Calculated properties

AgIn (R-3m) by PBEsol (remark: doubtful) -> mean Fermi velocity 12.18 10⁵ m/s
sodium lead oxide (Na4PbO4) (No. 2), using the Na4SnO4 cell parameters by PBE0@PBE -> calculated band gap 3.58 eV
HfTiMoN3 (P3m1), -1.5% biaxial strain in the (11-20) plane by PET-OMat-S (machine-learned potential) -> energy relative to the unstrained cell 4.645 meV/atom, mean in-plane stress, positive in tension -4.821 GPa
titanium platinum palladium silicide (TiPt2PdSi4) (No. 6), -4.5% (001) biaxial strain by LDA -> calculated band gap 0.00 eV
Y2BiSbO7 (No. 74), shear strain of +5.4% between the [001] and [010] directions by PBE (remark: doubtful) -> hole mass (harmonic mean over directions) 1.718 m_e
manganese vanadium carbide (MnVC2) (No. 187), -3% [0001] uniaxial strain, lateral dimensions fixed by LDA -> calculated band gap 0.00 eV
bismuth manganese sulfide (BiMnS3) (No. 12), +2.25% (010) biaxial strain by rev-vdW-DF2 (remark: doubtful) -> hole mass (harmonic mean over directions) 0.972 m_e
Mg2CdPCl3 (No. 123) by PBE (remark: doubtful: the gap is so narrow that the bands may be crossed or inverted) -> calculated smallest direct gap 0.914 eV
SmB5P (No. 99), +2.4% axial strain in the [001] direction by SevenNet-0 (machine-learned potential) -> volume 11.8 Å³ per atom
GaBNSb (No. 160), using the AlBNSb cell parameters by r²SCAN+rVV10 -> density of states within about 0.2 eV of the Fermi level 0.124 states/eV per atom
hawleyite (CdS) by SevenNet-0+D3(BJ) (machine-learned potential) -> volume 25.3 Å³ per atom [experiment: volume 24.81 Å³/atom (diffraction)]
Mn-Rh-Ni-Sn compound MnRhNiSn (No. 216), +2% (111) biaxial strain by revPBE -> net moment 1.10 μB per atom [experiment: unstrained MnRhNiSn (L2_1 Heusler, Fm-3m): saturation moment per atom 1.01 μB]
t-HfO2, -0.75% (001) biaxial strain by SevenNet-0+D3(BJ) (machine-learned potential) -> energy relative to the unstrained cell 2.134 meV/atom, mean in-plane stress, positive in tension -4.145 GPa
strontium copper oxide (SrCu2O2) (No. 141), -1% (110) biaxial strain by PET-OMat-S (machine-learned potential) -> volume 14.9 Å³ per atom
indium gallium phosphide (InGaP2) (No. 156) by LDA -> energy of formation -0.28 eV per atom
SnGeSi2O8 (No. 44), +1% axial strain in the [010] direction by rigid-ion Morse (force field) -> volume 9.6 Å³ per atom
ruthenium niobium oxide (RuNbO4) (No. 65), shear strain of +1.5% between the [001] and [010] directions by PBE -> mean distance to the nearest neighbour 2.013 Å, shortest distance from O to its first shell of neighbours 2.006 Å, longest distance from O to its first shell of neighbours 2.047 Å
Co-Au compound Co3Au (No. 221) by PBEsol -> density of states within about 0.2 eV of the Fermi level 1.051 states/eV per atom, mean Fermi velocity 3.427 10⁵ m/s, spin polarisation near the Fermi level -74.61 %, largest spin moment on one atom 1.786 μB
barium strontium titanium oxide (Ba2SrTi3O9) (No. 99), ε_biax = +3% in the (100) plane, all other strains zero by PBEsol -> mean in-plane stress, positive in tension 7.645 GPa
CsAu3AsCl (No. 156), using the CsAu3PCl cell parameters by GW (G₀W₀@PBE) -> calculated smallest direct gap 1.122 eV
Ru5GeSi2 (P2/m), -3% biaxial strain in the (100) plane, other dimensions held by RPBE (remark: doubtful: the average over energy may be far from the value at the Fermi level itself, and can even change the other way) -> density of states within about 0.4 eV of the Fermi level 0.698 states/eV per atom
lead tungsten rhenium oxide (Pb2WReO6) (No. 225) by PBEsol -> net moment 0.03 μB per atom
Ge3N2P2 (No. 6), +2% (001) biaxial strain by SevenNet-0 (machine-learned potential) -> volume 17.0 Å³ per atom
SnGeSeTe (Pmn21) by HSE06@PBE -> calculated smallest direct gap 0.786 eV
KLaTe2 (R-3m), -2% uniaxial strain along [1-100] by MACE-MPA-0 (machine-learned potential) -> energy relative to the unstrained cell 2.044 meV/atom, uniaxial stress, positive in tension -0.781 GPa
HgBrI (No. 115) by SevenNet-l3i5+D3(BJ) (machine-learned potential) -> energy of formation -0.59 eV per atom
iron nitride (FeN) (No. 194) by PBE -> volume 8.1 Å³ per atom [experiment: volume 7.29 Å³/atom (diffraction)]
scandium gallium antimonide (ScGaSb2) (No. 20) by PBEsol (remark: doubtful) -> density of states within about 0.2 eV of the Fermi level 0.250 states/eV per atom
lanthanum iron aluminum oxide (La2FeAlO6) (No. 148), -1.5% (0001) biaxial strain by PBEsol (remark: doubtful) -> density of states within about 0.2 eV of the Fermi level 0.476 states/eV per atom, spin polarisation near the Fermi level -100 %, largest spin moment on one atom 0.874 μB, energy relative to the unstrained cell 5.725 meV/atom
ZrReS2Se2 (P-6m2) by PET-OMat-S (machine-learned potential) (remark: doubtful: it includes the strain energy of another functional's geometry) -> energy of formation -0.65 eV per atom
Sn3PtSe8 (C2/m), +0.5% biaxial strain in the (001) plane by rev-vdW-DF2 -> lattice constant a 11.83 Å, lattice constant b 7.707 Å, lattice constant c 6.633 Å, density 6.496 g/cm³, mean distance to the nearest neighbour 2.620 Å, shortest distance from Pt to its first shell of neighbours 2.539 Å
lanthanum scandium tantalum oxide (LaScTa2O8) (No. 8), +0.75% axial strain in the [001] direction by PBEsol -> energy relative to the unstrained cell 0.224 meV/atom, uniaxial stress, positive in tension 0.948 GPa